Calculated properties

## TiWB₃ (space group Cmcm)
PBE results
G: 232.1 GPa
modulus of elasticity: 551 GPa

## Rb₂MgVCl₆ (space group Pmma)
r2SCAN results
theoretical electronic band gap: 2.70 eV

## HgTaBr₇ (space group P1)
r²SCAN+D4 results
calculated density: 5.08 g/cc
energy above the lowest-energy combination of other phases: 35 meV per atom

## β-MnO2 (space group P42/mnm), element: Mn
PBEsol+U+V (U and V by linear response) results
E_g (PBEsol+U+V): 0.57 eV
observed: band gap = 0.26 eV (powder)

## MnNbBr₆ (space group P312)
r²SCAN+U+rVV10 results
largest atom-resolved magnetic moment: 4.51 μB
saturation magnetization: 0.00 T

## VPSe₃ (space group Cmc2₁)
r2SCAN results
maximum altermagnetic spin splitting: 0.02 eV
average altermagnetic spin splitting: 0.005 eV
energy by which the lowest altermagnetic ordering is favored over its best non-AM competitor: 0.0 meV per magnetic atom

## CuAuSe₄ (space group P2₁/m)
PBE results
ΔE_f: -0.09 eV atom⁻¹

## PaZrAs2 (space group R-3m)
r2SCAN results
ΔE_f: -1.26 eV atom⁻¹

## K₃Cu₄S₈ (space group Imm2)
r2SCAN results
average volume per atom: 30.3 Å3/atom

## Cs₂PbI₂Cl₂ (space group I4/mmm)
HSE06 results
theoretical electronic band gap: 3.10 eV
observed: band gap = 3.04 eV (Ruddlesden-Popper, direct)

## GdTiNbN4 (space group I212121)
r2SCAN results
average volume per atom: 13.0 Å3/atom

## FeSb (space group Cmcm)
r2SCAN results
ΔE_f: 0.09 eV atom⁻¹
observed: FeSb (P63/mmc): formation enthalpy = -10 kJ/mol (298 K)

## chalcopyrite CuBSe₂
r²SCAN, on the structure from r²SCAN results
r2SCAN electronic dielectric constant ε_∞: 8.85

## LaOBr (space group P4/nmm)
r²SCAN+D3 results
net magnetic moment μ: 0.00 μB per atom

## CsAlTiO₄ (space group R3m)
r2SCAN results
calculated density: 3.25 g/cc
energy above the lowest-energy combination of other phases: 61 meV per atom
cohesive energy: 5.92 eV atom⁻¹

## ScRh₃B (space group Pmm2)
PBEsol results
average volume per atom: 13.6 Å3/atom
observed: ScRh3B (Pm-3m): volume = 13.56 Å³/atom (diffraction)

## Y₂MnO₄ (space group I4/mmm)
r²SCAN+U results
theoretical electronic band gap: 0.98 eV

## LiMoN2 (space group P63/mmc)
r2SCAN results
calculated density: 5.73 g/cc
cohesive energy: 4.84 eV atom⁻¹
electronic DOS g(E_F): 0.62 per eV per atom

## MgAl7P7Te (space group Pmc21)
r2SCAN results
r2SCAN-calculated ε_inf: 7.22

## ZnHfN₂ (space group P6₃mc)
HSE06 results
theoretical electronic band gap: 3.16 eV

## KNbMoO₆ (space group Cm)
r2SCAN results
calculated density: 4.26 g/cc
cohesive energy: 5.78 eV atom⁻¹

## ordered Mg₀.₂₅Cd₀.₇₅O₂ (space group R3̄)
r²SCANh results
net magnetic moment μ: 0.00 μB per atom

## Sr₂LuUO₆ (space group P2₁/c)
r²SCAN+U results
average volume per atom: 15.0 Å3/atom

## Tl3MnFeS4 (space group P1)
r2SCAN results
largest atom-resolved magnetic moment: 3.68 μB
saturation magnetization: 0.00 T
ferromagnetic stabilization energy relative to the lowest competing magnetic order: -402 meV per magnetic atom